Calculated properties

Crystal & Symmetry & System & Theory & Remark & Result & observed \\
\hline
AgCd₂GaSe₄ & I-42m & - & revM11 & - & theoretical min. direct gap 5.621 eV & AgCd2GaSe4 (Pmn21): band gap = 1.7 eV (293 K, optical absorption edge) \\
TiAl & Pmma & - & PET-OMAD-S (machine-learned potential) & - & lowest ω_opt(Γ) (< 0 if imaginary) 102.1 cm-1 & - \\
NiPt5Fe2 & I4/mmm & - & GGA-PBEsol & - & average DOS within approximately ±0.4 eV of the Fermi level 1.041 states/eV per atom; spin polarisation of the electronic states near the Fermi level -48.48 %; GH 103.5 GPa; isotropic Young's modulus in the Voigt–Reuss–Hill (VRH) scheme 272.6 GPa; max. Γ phonon freq. (computed cell) 232.8 cm-1; largest atomic spin magnetic moment 3.196 μB & - \\
CuO & P4₂/mmc & uniaxially strained by -1.6% along [100] & LDA & - & average DOS within approximately ±0.2 eV of the Fermi level 0.562 states/eV per atom; ⟨vF⟩ 2.960 10⁵ m/s; energy relative to the unstrained structure 1.439 meV atom⁻¹; tension-positive uniaxial stress -2.753 GPa & - \\
LaTaO₄ & C2/m & - & revPBE0 & - & theoretical min. direct gap 6.588 eV & - \\
InGaSSe & P6₃mc & - & r2SCAN+D3(BJ) & - & enthalpy of formation -0.68 eV atom⁻¹ & - \\
delafossite PdCoO₂ & R-3m & under biaxial strain of -1.6% in the (10-10) plane & PET-OMat-S (machine-learned potential) & - & energy relative to the unstrained structure 7.662 meV atom⁻¹; mean in-plane stress (negative in compression) -7.381 GPa & - \\
CoNi₃ & R-3m & under biaxial strain of +0.8% in the (0001) plane & MS-PBEl & - & average DOS within approximately ±0.2 eV of the Fermi level 1.004 states/eV per atom; ⟨vF⟩ 3.595 10⁵ m/s; spin polarisation of the electronic states near the Fermi level -69.80 %; largest atomic spin magnetic moment 1.810 μB & unstrained CoNi3 (alloy, Fm-3m): ordered moment = 1.9 μB (for Co, neutron diffuse scattering) \\
Pt2Zn5Au & I4/mmm & - & r2SCAN+rVV10+SOC & - & average DOS within approximately ±0.4 eV of the Fermi level 0.261 states/eV per atom & - \\
TaIrSi & F-43m & - & GGA-PBEsol & without LO-TO splitting & ω_max(Γ) 288 cm-1 & - \\
Be₂SnSiP₄ & I-4 & under biaxial strain of +2% in the (001) plane & r²SCAN & - & strain component in the direction normal to (001) -1.524 % & - \\
Pb₂Nb₂O₇ & Cmc2₁ & - & r²SCAN & - & enthalpy of formation -2.37 eV atom⁻¹ & - \\
ScMoV4 & F-43m & - & r²SCAN & - & a-axis lattice constant 7.130 Å; mass density 6.316 g/cm^3; mean nearest-neighbor separation 2.660 Å & - \\
Pb₃SSe₂ & I4/mmm & - & DD-r2SCANH+SOC & - & theoretical energy gap 0.23 eV & - \\
AlTe & Fm-3m & uniaxially strained by -0.75% along [001] & LDA & - & average DOS within approximately ±0.2 eV of the Fermi level 0.429 states/eV per atom; ⟨vF⟩ 10.08 10⁵ m/s; energy relative to the unstrained structure 0.481 meV atom⁻¹; tension-positive uniaxial stress -0.878 GPa & - \\
FeB₄ & Immm & - & MS-PBEl & - & enthalpy of formation -0.11 eV atom⁻¹ & - \\